Calculated properties

CoVTe4 [P2/m] by r²SCAN+rVV10 => cell volume per atom 24 Å³/atom
Ti2P [#62] by r2SCAN meta-GGA => cell volume per atom 15 Å³/atom; vs observed: Ti2P (P-62m): volume 14.75 Å³/atom (diffraction)
Li2Ba2SbAs [#187] by r²SCAN+rVV10 => cell volume per atom 29 Å³/atom
Tl2AgCuI4 [I-42m] by r²SCAN+rVV10 => cell volume per atom 32 Å³/atom
Mg2RhPd9 [P4/mmm] by r2SCAN meta-GGA => cell volume per atom 15 Å³/atom
Na3NpPu3S8 [#166] by r²SCAN+rVV10 => cell volume per atom 25 Å³/atom
TiCo8 [#139] by r2SCAN meta-GGA => cell volume per atom 11 Å³/atom
YCo2CP [#63] by r2SCAN meta-GGA => cell volume per atom 13 Å³/atom
NaYI4 [#10] by r²SCAN+rVV10 => cell volume per atom 39 Å³/atom
K3Mn2Br3Cl4 [#71] by r²SCAN+U+rVV10 => cell volume per atom 29 Å³/atom
Y3Co4B4N3 [#139] by r2SCAN meta-GGA => cell volume per atom 11 Å³/atom
Fe5Co [#164] by r2SCAN meta-GGA => cell volume per atom 12 Å³/atom
Ba2Pt6ZnGe [#12] by r2SCAN meta-GGA => cell volume per atom 22 Å³/atom
Nb4VSi3 [#140] by r2SCAN meta-GGA => cell volume per atom 15 Å³/atom
Be2PH [#6] by r2SCAN meta-GGA => cell volume per atom 11 Å³/atom
BaCa2Al [#99] by r2SCAN meta-GGA => cell volume per atom 39 Å³/atom